First-principles data

orthorhombic Al2 Be1 O4 (Pnma) was studied in BEEF-vdW, where its lattice constant a equals 9.512 Å, its lattice parameter b equals 5.538 Å and its unit-cell edge length c equals 4.472 Å. When it is measured, a = 9.396, b = 5.471, c = 4.424 Å (298 K, diffraction, on the paper's own axes).
Within vdW-DF-cx, sigma-Ta2Al (P4_2/mnm) is found to have a lattice constant a of 9.862 Å and a unit-cell edge length c of 5.171 Å. Experiment gives it a = 9.828, c = 5.232 Å (Nb2Al type).
trigonal In3 Pd2 (P-3m1) was studied in SCAN, where its lattice constant a equals 4.528 Å and its unit-cell edge length c equals 5.537 Å. In the lab, it shows a = 4.537, c = 5.508 Å.
orthorhombic GeS (Pnma) was studied in HSE06, where its lattice constant a equals 10.826 Å, its lattice parameter b equals 3.597 Å and its unit-cell edge length c equals 4.497 Å. As measured, it has a = 10.481, b = 3.646, c = 4.299 Å (diffraction, on the paper's own axes).
Within r2SCAN0, orthorhombic Au1 Cd1 Cs1 S2 (Cmme) is found to have a lattice constant a of 6.670 Å, a lattice parameter b of 14.114 Å and a unit-cell edge length c of 6.101 Å. Experiment gives Au1 Cd1 Cs1 S2 (Cmme) a = 6.583, b = 14.055, c = 6.037 Å (diffraction, on the paper's own axes).
tetragonal Au2 Ge2 La1 (I4/mmm) was studied in revPBE+D3, where its lattice constant a equals 4.382 Å and its unit-cell edge length c equals 10.536 Å. As measured, Au2 Ge2 La1 (I4/mmm) has a = 4.422, c = 10.45 Å (ThCr2Si2-type tetragonal, 300 K, powder XRD).
Within r2SCAN+rVV10, B2 YRh is found to have a lattice constant a of 3.402 Å. Experimentally, it has a = 3.41 Å (CsCl type, 298 K).
Within RPBE, hexagonal Lu5 Sn3 (P6_3/mcm) is found to have a lattice constant a of 8.851 Å and a unit-cell edge length c of 6.456 Å.
monoclinic NiP2 (C2/c) was studied in r²SCAN, where its lattice constant a equals 6.472 Å, its lattice parameter b equals 5.574 Å, its unit-cell edge length c equals 5.596 Å and its angle between the a and c axes equals 119.16 °. When it is measured, a = 6.374, b = 5.616, c = 5.629 Å (single crystal, 100 K, single-crystal X-ray diffraction, on the paper's own axes).
ZrPd (Cmcm) was studied in r2SCAN0, where its lattice constant a equals 3.317 Å, its lattice parameter b equals 10.451 Å and its unit-cell edge length c equals 4.337 Å.
Within r2SCANh, CdI2-type CoI2 is found to have a lattice constant a of 4.060 Å and a unit-cell edge length c of 6.936 Å. Experimentally, it has a = 3.96 Å.
monoclinic Ga2Se3 was studied in optB86b-vdW, where its lattice constant a equals 6.717 Å, its lattice parameter b equals 11.740 Å, its unit-cell edge length c equals 6.703 Å and its angle between the a and c axes equals 108.85 °. In the lab, it shows a = 6.661, b = 11.652, c = 6.649 Å (X-ray powder diffraction, on the paper's own axes).
orthoferrite SmFeO3 (Pnma) was studied in vdW-DF3-opt2, where its lattice constant a equals 5.662 Å, its lattice parameter b equals 7.644 Å and its unit-cell edge length c equals 5.345 Å. In experiments on it, a = 5.595, b = 7.707, c = 5.399 Å (powder XRD, on the paper's own axes).
Within PBE0, NdScO3 (Pnma) is found to have a lattice constant a of 5.791 Å, a lattice parameter b of 8.008 Å and a unit-cell edge length c of 5.570 Å. Measurements on NdScO3 (Pnma) find a = 5.776, b = 8.003, c = 5.576 Å (orthorhombic perovskite, Pnma setting, powder X-ray diffraction, on the paper's own axes).
Within HSE06+D3, hexagonal La2O2S (P-3m1) is found to have a lattice constant a of 4.002 Å and a unit-cell edge length c of 6.862 Å. Measurements on it find a = 4.052, c = 6.941 Å (Ce2O2S type).
monoclinic Ba2 O15 P5 Rb1 (Pc) was studied in r²SCAN, where its lattice constant a equals 8.735 Å, its lattice parameter b equals 7.351 Å, its unit-cell edge length c equals 13.969 Å and its angle between the a and c axes equals 128.47 °.
chalcopyrite AgInSe2 (I-42d) was studied in PBE, where its lattice constant a equals 6.195 Å and its unit-cell edge length c equals 12.067 Å. In the lab, it shows a = 6.091, c = 11.712 Å (chalcopyrite).
Within r²SCAN, triclinic B2 Fe2 O5 (P-1) is found to have a lattice constant a of 3.254 Å, a lattice parameter b of 6.124 Å, a unit-cell edge length c of 9.314 Å, a lattice angle α of 104.24 °, an angle between the a and c axes of 90.38 ° and a lattice angle γ of 91.63 °. When it is measured, a = 3.239, b = 6.168, c = 9.387 Å (single crystal, single-crystal X-ray diffraction, on the paper's own axes).
FeSi-type ReSi was studied in optB86b-vdW, where its lattice constant a equals 4.787 Å. Experimentally, ReSi (P213) has a = 4.774 Å (FeSi type).
Within r²SCAN, orthorhombic Ge1 Ir1 (Pnma) is found to have a lattice constant a of 5.569 Å, a lattice parameter b of 3.577 Å and a unit-cell edge length c of 6.278 Å. Measurements on it find a = 5.605, b = 3.484, c = 6.296 Å (orthorhombic MnP-type, Pnma setting, single crystal X-ray diffraction, on the paper's own axes).
chalcopyrite CdSiAs2 was studied in r²SCAN, where its lattice constant a equals 5.918 Å and its unit-cell edge length c equals 10.937 Å. In experiments on it, a = 5.884, c = 10.882 Å (chalcopyrite, 298 K).
zinc-blende BP (F-43m) was studied in HSEsol, where its lattice constant a equals 4.507 Å. Experimentally, it has a = 4.538 Å (zincblende, 298 K).
Within PBE, Ni2Si (Pnma) is found to have a lattice constant a of 5.019 Å, a lattice parameter b of 3.733 Å and a unit-cell edge length c of 7.074 Å. Experimentally, Ni2Si (Pnma) has a = 4.992 Å (orthorhombic Pnma, Pnma setting, diffraction, on the paper's own axes).
EuIrGe3 (I4mm) was studied in vdW-DF3-opt2, where its lattice constant a equals 4.431 Å and its unit-cell edge length c equals 10.044 Å. In the lab, it shows a = 4.43, c = 10.041 Å (tetragonal BaNiSn3-type, powder XRD).